Computed values

1. copper mercury indium sulfide CuHg2InS4 in #31: r2SCAN+rVV10 formation enthalpy -0.42 eV/atom
2. Bi6O8Se in #148: DFT-HSE06 computed min. direct gap 3.00 eV, computed E_g^SOC 2.55 eV, density ρ 7.98 g cm⁻³, E_hull (compound itself excluded from the hull) 26 meV atom⁻¹
3. yttrium zirconium oxide YZrO3 in #5, start: r²SCAN: GW (G₀W₀@r2SCAN) computed band gap 1.47 eV
4. Zr4NbGa3 intermetallic in #140: DFT-r2SCAN density ρ 7.17 g cm⁻³, E_hull (compound itself excluded from the hull) 1 meV atom⁻¹, energy of cohesion 5.28 eV/atom, density of states at the Fermi level 0.64 per eV per atom
5. Ge2O7SrZr in #5: r2SCAN+rVV10 density ρ 4.78 g cm⁻³, E_hull (compound itself excluded from the hull) 28 meV atom⁻¹, energy of cohesion 5.98 eV/atom
6. zirconium iron silicide Zr2Fe3Si in #194: DFT-r2SCAN largest site-resolved magnetic moment 2.23 μ_B, magnetization 0.59 T, magnitude of the spin polarisation P at the Fermi energy 30 %, ferromagnetic stabilization energy relative to the lowest competing magnetic order 9 meV per magnetic atom
7. ordered Hf0.5Zr0.5O2 in #115, cobalt at the hafnium position (Co_Hf): the study of a defect (r2SCAN, against HSE06's band edges) E_form (mid-gap Fermi level, growth conditions favoring the defect) 0.57 eV
8. cassiterite (stannic oxide), nitrogen at the oxygen position (N_O): the study of a defect (r2SCAN, against HSE06's band edges) E_form (mid-gap Fermi level, growth conditions favoring the defect) 2.72 eV
9. cadmium beryllium sulfide Cd4BeS5 in #82: DFT-r2SCAN electronic dielectric permittivity ε_el (r2SCAN meta-GGA) 5.45
10. gadolinium iridium boride GdIr2B2 in #70: DFT-r2SCAN magnetic moment 1.47 Bohr magnetons per atom
11. Mo11CoSi24 in P1, (01-1) surface: DFT-r2SCAN (remark: may be polar) E_surf 1.81 J/m²
12. Ag3S4Sb in #31, temperature: 300, carriers: electrons, doping: 19: DFT-r2SCAN electron mobility μ_e at 300 K along the second-highest-mobility axis (AMSET) 394 cm2/V·s, ratio of POP to total scattering rate for electrons in the pristine crystal at T = 300 K 90 %, 1/τ_POP (electrons, pure crystal, 300 K) 24.9 per ps, μ_e (n = 10¹⁹ cm⁻³, 300 K, AMSET) 337 cm2/V·s, electrical conductivity at an electron concentration of 10¹⁹ cm⁻³ and 300 K (AMSET) 540 S/cm, maximum n-type power factor along the best axis at 300 K (AMSET) 6.4 μW/(cm K²)
13. Ni3In7 intermetallic in #229: DFT-r2SCAN modulus of rigidity 48 GPa, Young's modulus E 121 GPa
14. molybdenum iron nickel nitride Mo6Fe3NiN2 in #4, (10-2) facet: DFT-r2SCAN E_vac − E_F 4.04 eV
15. zinc tin nitride in #156: DD-RSH-CAM with spin-orbit coupling computed bandgap difference (lowest direct − fundamental, DD-RSH-CAM) 0.25 eV
16. A15 V3As in Pm-3n: DFT-r2SCAN modulus of rigidity 117 GPa, Young's modulus E 297 GPa
17. Pr3TaO4I6 in P63/m: DFT-HSE06 (remark: 4f levels left out) computed band gap 2.72 eV
18. RhSn3 intermetallic in #64: DFT-r2SCAN magnetic moment 0.00 Bohr magnetons per atom
19. Br2Ni5O12Se4 in #2: r2SCAN+U magnetic moment 0.00 Bohr magnetons per atom
20. AlBrCa2O3 in #129: an estimate of Ce³⁺'s light (PBEsol ΔSCF and a learned potential's force constants) estimated Stokes shift of the Ce³⁺ emission 0.20 eV, est. emission FWHM per band (Ce³⁺ doublet, 300 K) 173 meV
21. rhodium tin oxide RhSn7O16 in #148: r2SCANh largest site-resolved magnetic moment 0.55 μ_B, magnetization 0.00 T, ferromagnetic stabilization energy relative to the lowest competing magnetic order -2 meV per magnetic atom
22. cesium silver hafnium selenide CsAgHfSe3 in #63: r2SCAN+rVV10 computed min. direct gap 0.76 eV
23. ordered Ga0.5Al0.5Sb in #115, interstitial beryllium (Be_i): r2SCAN+rVV10, against HSE06's band edges donor depth below E_c 0.41 eV, deepest defect level measured from the nearest band edge 0.41 eV
24. Ba2P2Se6 in P21/c: DFT-r2SCAN volume per atom 29.6 Å^3/atom; vs observed: volume = 28.68 Å³/atom (diffraction)